DFT results

compound  symmetry  system  functional  remark  result  lab value
tantalum vanadium oxide TaV3O8  No. 12  -  GGA-PBE  -  V–neighbour distance averaged over the 6 closest atoms 1.965 Å  -
Zr-Al compound Zr3Al  No. 221  (111) surface plane, film thickness 10.1 Å  GGA-PBEsol  doubtful: it includes the strain energy of another functional's geometry  surface formation energy 1.9 J m⁻²  -
Mo  No. 229  (111) surface plane, film thickness 3.6 Å  GGA-PBE  -  average DOS within approximately ±0.2 eV of the Fermi level 1.921 states/eV per atom  -
ordered Mg0.75Zn0.25O  No. 221  -  GGA-PBEsol  -  crystallographic density D_x 4.444 g/cm³; average nearest-neighbor distance 2.114 Å; cell parameter a 4.228 Å; Zn–neighbour distance averaged over the 6 closest atoms 2.114 Å; Mg–neighbour distance averaged over the 6 closest atoms 2.114 Å  -
SnGe2SeTe2  P3m1  (11-20) surface, 4.2 Å film  GGA-PBE  -  calculated smallest direct gap 0.727 eV  -
Sb2SeTe2  No. 160  isolated sheet, layer count 2  HSE06@PBE  -  calculated smallest direct gap 0.638 eV  bulk Sb2SeTe2 (R-3m): band gap 0.34 eV (296 K, optical transmission)
scandium gallium nitride Sc2GaN3  No. 71  O incorporated on the N sublattice (site 1 of 2), 1-in-15 replacement  GGA-PBEsol  -  cell parameter a 3.109 Å; lattice constant b 4.446 Å; c 9.270 Å; average distance from the dopant site to its 6 nearest neighbors 2.265 Å; ΔV/V (per-atom volumes) -0.016 %  -
magnesium copper tin antimonide Mg2Cu2SnSb  No. 31  (100) surface plane, film thickness 8.7 Å  r2SCAN+D3(BJ)  -  average DOS within approximately ±0.2 eV of the Fermi level 0.361 states/eV per atom  -
MnP-type NiSi  Pnma  (100) surface, 5.1 Å film  GGA-PBE  -  average nearest-neighbor distance 2.280 Å; slab thickness d between the centres of the outermost atoms 4.174 Å; smallest interatomic separation 2.266 Å  -
Cu  Fm-3m  -  GGA-PBEsol  -  average DOS within approximately ±0.4 eV of the Fermi level 0.284 states/eV per atom  -
Hf4AuAgAl6  C2/m  neutral Au-on-Hf antisite (next to 2 Ag, 9 Al, 1 Au and 4 Hf), 36-atom cell, from the pure elements  GGA-PBE  doubtful: it includes the strain energy of another functional's geometry  formation enthalpy 0.7 eV  -
ZrMo2O8  P-3m1  sheet, 1 layer  LDA  -  VBM depth below vacuum 9.1 eV  -
LiAgBi2O6  R3  -  SevenNet-l3i5 (machine-learned potential)  -  mean atomic volume 14 A^3/atom  -
indium gallium aluminum phosphide In2GaAl2P5  No. 160  (11-20) surface plane, film thickness 8.0 Å  GGA-PBEsol  -  average nearest-neighbor distance 2.374 Å; slab thickness d between the centres of the outermost atoms 6.783 Å; smallest interatomic separation 2.319 Å  -
zirconium germanide ZrGe2  No. 63  (010) surface plane, film thickness 7.4 Å  GGA-PBE  -  E_vac − E_F 4.0 eV  -
tungsten aluminum nitride WAlN2  No. 8  -  GGA-PBE  -  average DOS within approximately ±0.4 eV of the Fermi level 0.200 states/eV per atom  -
L12 PtAu3  -  Ni incorporated on the Pt sublattice, 1-in-8 replacement  GGA-PBEsol  -  cell parameter a 4.027 Å; average distance from the dopant site to its 12 nearest neighbors 2.812 Å; ΔV/V (per-atom volumes) -0.726 %  -
Na4ZrCO6  No. 5  (100) surface plane, film thickness 9.3 Å  LDA  -  CBM depth below vacuum 1.8 eV  -
P-AuBr  -  Pt incorporated on the Au sublattice, x_Pt = 12.5%  LDA  -  calculated largest eigenvalue gap in the neighborhood of the Fermi level 0.623 eV; calculated HOMO-LUMO gap 0.000 eV  -
cubic HgTe  No. 216  (110) surface plane, film thickness 7.1 Å  HSE  -  CBM depth below vacuum 4.1 eV  HgTe (F-43m): electron affinity 5.5 eV
MgO2  R-3m  (11-20) surface, 7.9 Å film  GGA-PBEsol  -  average nearest-neighbor distance 1.660 Å; slab thickness d between the centres of the outermost atoms 6.243 Å; smallest interatomic separation 1.472 Å  -
CsH2PO4  No. 11  -  GGA-PBE  -  ΔH_f -1.8 eV/atom  formation enthalpy -374 kcal/mol (298 K)
In6P3SbAs2  No. 157  (10-10) surface plane, film thickness 6.4 Å  r2SCAN+rVV10  -  VBM depth below vacuum 5.4 eV  -
In2Ga2As3N  No. 42  -  PET-OMAD-S (machine-learned potential)  -  G_VRH 35.65 GPa; E_VRH 92.00 GPa; ω_max(Γ) of the simulation cell 488.7 cm^-1; mixing energy relative to InGaAs2 and InGaN2 in the P-4m2 structure 83.36 meV/atom  -